Benchmark for Ba(SCN)2 (C2/c)

Volume
- calculated, r2SCAN+rVV10: 20.8 Å³/atom
- calculated, PET-OMat-S (machine-learned potential): 22.91 Å³/atom
- calculated, HSEsol: 21.17 Å³/atom
- calculated, PBEsol: 20.99 Å³/atom
- calculated, r2SCAN: 21.84 Å³/atom
- calculated, HSE06: 22.47 Å³/atom
- calculated, PET-OMAD-S (machine-learned potential): 21.26 Å³/atom
- measured: 21.29 Å³/atom (diffraction)